Simulation summary

1. ZrNb3CrN5 [R3m]: MACE-MPA-0 (machine-learned potential) (remark: without LO-TO splitting) ω_max(Γ) 496 cm⁻¹
2. Ti2MoRuN4 [P-6m2]: SevenNet-l3i5 (machine-learned potential) (remark: without LO-TO splitting) ω_max(Γ) 576 cm⁻¹
3. LaScAl2O6 [P-3m1], under uniaxial strain of +0.5% in the [11-20] direction: PBEsol V/N 12 Å3/atom
4. NaGaCl3Br [P1], same cell size and shape as AgGaCl3Br: HSE06 calculated bandgap energy 5.6 eV
5. Ta5Al [C2/m]: BEEF-vdW DOS near EF (about ±0.2 eV) 0.810 states/eV per atom
6. LiNdSe2 [R-3m]: LDA+U+SOC mh* (harmonic average over directions) 0.664 m_0, largest atomic spin magnetic moment 2.784 μ_B, largest orbital moment magnitude on any atom 4.427 μ_B
7. MnGe3SSe3 [Cm]: PBEsol (remark: not the ground state) largest atomic spin magnetic moment 4.190 μ_B
8. tetragonal CaWO4: LDA (remark: doubtful) mh* (harmonic average over directions) 1.960 m_0
9. Sn9Si2C [P3m1], under uniaxial strain of -0.8% in the [1-100] direction: PET-MAD-S 1.6 (machine-learned potential) V/N 29 Å3/atom
10. RuRhCo2Al4 [I4/mmm], +1.5% biaxial strain in the (001) plane: PBEsol V/N 12 Å3/atom
11. ZrW2C2 [Immm]: PBEsol V/N 13 Å3/atom
12. Cs2UO4 [I4/mmm], +1.5% biaxial strain in the (001) plane: r2SCAN+D3(BJ) V/N 21 Å3/atom
13. Au2MnGeSe4 [I-42m]: r2SCAN magnetization M 0.6 Bohr magnetons per atom
14. ZrTiPd2Si2 [R3m], +2.4% biaxial strain in the (11-20) plane: r2SCAN+rVV10 V/N 18 Å3/atom
15. S8O [Pca21]: r2SCAN+D3(BJ) V/N 23 Å3/atom; vs experimental value: volume 23.66 Å³/atom (diffraction)
16. Mg2GeO4 [I-42d], under biaxial strain of +3% in the (001) plane: HSE06 calculated bandgap energy 5.0 eV; vs experimental value: Mg2GeO4 (spinel, Fd-3m): optical gap 5.1 eV (film, spectroscopic ellipsometry)
17. Ca2PH [P4/nmm]: PET-OMat-S (machine-learned potential) formation energy per atom -0.9 eV atom⁻¹
18. BeZnSiGeAs4 [P1]: HSE06 crystal density 4.771 g cm⁻³, average distance from each atom to its closest neighbor 2.323 Å, cell parameter a 6.706 Å, lattice parameter b 6.704 Å, c lattice constant 12.30 Å
19. In4AgAl3 [P4/mmm]: vdW-DF3-opt1 DOS near EF (about ±0.2 eV) 0.414 states/eV per atom
20. CsRbMnF5 [Pmmm]: vdW-DF2 largest atomic spin magnetic moment 3.597 μ_B
21. Be8HfZr3 [Fmmm]: r2SCAN cell parameter a 6.459 Å, lattice parameter b 7.612 Å, c lattice constant 13.18 Å, crystal density 5.375 g cm⁻³, average distance from each atom to its closest neighbor 2.364 Å
22. Pt4AuNi5 [P4/mmm], non-spin-polarized: PBEsol DOS near EF (about ±0.4 eV) 1.726 states/eV per atom, E − E(FM start) 22.76 meV per Ni atom
23. MnGa2Al6 [P-62m], +2% uniaxial strain along [0001]: MACE-MPA-0 (machine-learned potential) V/N 16 Å3/atom
24. Cu2MnSn [Fm-3m], up-up-down-down antiferromagnetic order: TM calculated bandgap energy 0.0 eV
25. Fe2N [P-3m1]: SCAN (remark: doubtful: it includes the strain energy of another functional's geometry) formation energy per atom 0.1 eV atom⁻¹; vs experimental value: Fe2N (ζ orthorhombic, Pbcn): formation enthalpy -0.9 kcal/mol, or -0.013 eV/atom
26. BaFBr [P4/nmm], same cell size and shape as BaFCl: PBEsol (remark: without LO-TO splitting) ω_max(Γ) 288 cm⁻¹
27. C12H16ZnN2S8 [C2/m]: r2SCAN+D3(BJ) low-frequency dielectric constant 6
28. Ag2ScSbSe4 [Cmme]: r2SCAN formation energy per atom -0.7 eV atom⁻¹
29. permingeatite (Cu3SbSe4): PBEsol DOS near EF (about ±0.2 eV) 0.321 states/eV per atom
30. Ba2Ca2PBiS [I4mm]: SOGGA V/N 32 Å3/atom
31. C3H5N3O8 [Cmc21], under 4 GPa pressure: r2SCAN+D4 V/N 9 Å3/atom; vs experimental value: C3H5N3O8 (Cmc21) at ambient pressure: volume 10.48 Å³/atom (293 K, diffraction)
32. Fe6TlSn [P4/mmm], on the lattice of Fe6AlSn: PBEsol average distance from each atom to its closest neighbor 2.498 Å, average distance from the Tl site to its 8 nearest neighbors 2.528 Å